Cs3As5O9 (P31m): theory against experiment

Lattice constant c
- calculated, PBEsol: 6.077 Å
- calculated, PBE: 6.231 Å
- measured: 6.026 Å (diffraction)
- measured: 6.026 Å (single crystal, single-crystal X-ray diffraction)

Lattice constant a
- calculated, PBEsol: 8.464 Å
- calculated, PBE: 8.719 Å
- measured: 8.455 Å (diffraction)

Volume
- calculated, SevenNet-l3i5 (machine-learned potential): 24.3 Å³/atom
- calculated, PBE: 24.19 Å³/atom
- calculated, MACE-MPA-0 (machine-learned potential): 24.72 Å³/atom
- calculated, r2SCAN+rVV10: 21.73 Å³/atom
- calculated, r²SCAN: 22.68 Å³/atom
- calculated, PBEsol: 22.18 Å³/atom
- measured: 21.95 Å³/atom (diffraction)